First-principles data

AlNb (space group Fd$\bar{3}$m), in the WAl lattice by LDA => theoretical electronic band gap 0.00 eV
B$_6$Nb$_2$Ti (space group R$\bar{3}$m) by r²SCAN => theoretical density 6.119 g/cm^3, mean NN distance 1.979 angstrom, length of lattice vector a 5.337 angstrom, unit-cell parameter c 9.854 angstrom, mean distance between the titanium site and the 12 closest atoms 2.418 angstrom
Ag$_2$PdPt (space group P4/mmm) by r²SCAN => formation energy -0.02 eV/atom
InN$_3$Sc$_2$ (space group P$\bar{3}$m1), uniaxial [0001] strain of +1%, laterally clamped by r²SCAN => energy relative to the unstrained structure 1.314 meV/atom, uniaxial stress (+ tensile, − compressive) 3.990 GPa
wurtzite SiGe (space group P63mc), at 2 GPa by HSE06 => theoretical minimum direct band gap 1.143 eV
Cu$_2$GeSTe$_3$Zn (space group Cm), uniaxial strain ε = +1.2% along [010] by PBEsol => energy relative to the unstrained structure 0.816 meV/atom, uniaxial stress (+ tensile, − compressive) 0.899 GPa
BaSrScSbO6 (space group Cm) by HSE06 => theoretical density 6.037 g/cm^3, mean NN distance 2.137 angstrom, length of lattice vector a 9.946 angstrom, unit-cell edge length b 5.746 angstrom, unit-cell parameter c 5.753 angstrom, angle between the a and c axes of the conventional cell 125.3 degrees
Ir$_3$Si (space group P4/mmm) by PBEsol (remark: without LO-TO splitting) => highest optical phonon frequency at Γ 382 cm⁻¹
Ti4GaC2As (space group P-6m2) by r²SCAN => theoretical density 5.554 g/cm^3, mean NN distance 2.280 angstrom, length of lattice vector a 3.131 angstrom, unit-cell parameter c 12.68 angstrom, mean distance between the titanium site and the 3 closest atoms 2.136 angstrom
CdI2-type vanadium diiodide, uniaxial strain ε = -1.5% along [1$\bar{1}$00] by GAM => largest atomic spin magnetic moment 2.800 μB
Al$_2$GaN$_4$Sc (space group Cmmm), uniaxial strain ε = +1.5% along [100] by r²SCAN => lowest ω$_{opt}$(Γ) (< 0 if imaginary) 168.9 cm⁻¹
Al6P3AsSb2 (space group P3m1), on the lattice of Ga6P3AsSb2 by r2SCAN+SOC => theoretical minimum direct band gap 0.840 eV
AlGa$_4$MgNi$_6$ (space group I4/mmm) by PBEsol => bulk modulus K 156 GPa
AlCr (space group Cmcm) by r²SCAN (remark: doubtful) => average volume per atom 13.2 Å³/atom
potassium aurate (KAuO$_2$) (space group C2/m) by PBEsol+D3(BJ) => reciprocal of the direction-averaged inverse hole effective mass 1.564 m_0
Ba4Sn3GeO12 (space group P1) by PBEsol => average volume per atom 18.0 Å³/atom
monoclinic gallium oxide, +2.4% (100) biaxial strain, out-of-plane dimension fixed by r²SCAN (remark: without LO-TO splitting) => highest optical phonon frequency at Γ 715 cm⁻¹ [experiment: unstrained Ga2O3 (beta, monoclinic, C2/m): highest zone-centre phonon = 767.3 cm⁻¹ (293 K, polarized micro-Raman)]
AuPd (space group I4$_1$/amd) by HSE06 (remark: without LO-TO splitting) => highest optical phonon frequency at Γ 181 cm⁻¹
AgNb$_2$ (space group Fmmm), in the Nb$_2$Cu lattice by optB88-vdW => density of electronic states g(E) within roughly 0.2 eV on either side of the Fermi level 0.624 states/eV per atom, Fermi-surface average of v$_F$ 5.202 10⁵ m/s
Fe$_2$NiPt (space group R$\bar{3}$m) by r²SCAN => formation energy -0.05 eV/atom
BaCuGe3 (space group I4mm) by PET-OMat-S (machine-learned potential) => modulus of rigidity (Hill average) 28.27 GPa, polycrystalline Young's modulus (Hill) 73.04 GPa, c$_{11}$ 85.38 GPa, c$_{12}$ 52.97 GPa, c$_{13}$ 40.48 GPa, c$_{33}$ 87.72 GPa
HfN$_6$Y$_4$Zr (space group C2/m) by AM05 => density of electronic states g(E) within roughly 0.4 eV on either side of the Fermi level 0.190 states/eV per atom
CsScTe$_2$ (space group R$\bar{3}$m) by PET-MAD-S 1.6 (machine-learned potential) => modulus of rigidity (Hill average) 20.39 GPa, polycrystalline Young's modulus (Hill) 50.39 GPa, c$_{11}$ 56.64 GPa, c$_{12}$ 14.47 GPa, c$_{13}$ 20.00 GPa, c$_{33}$ 65.08 GPa
rocksalt zirconium carbide (space group Fm$\bar{3}$m), +3% (110) biaxial strain, out-of-plane dimension fixed by LDA (remark: without LO-TO splitting) => highest optical phonon frequency at Γ 427 cm⁻¹ [experiment: unstrained ZrC (Fm-3m): zone-centre TO phonon = 13 THz (zone-centre optical mode, TO and LO not distinguished)]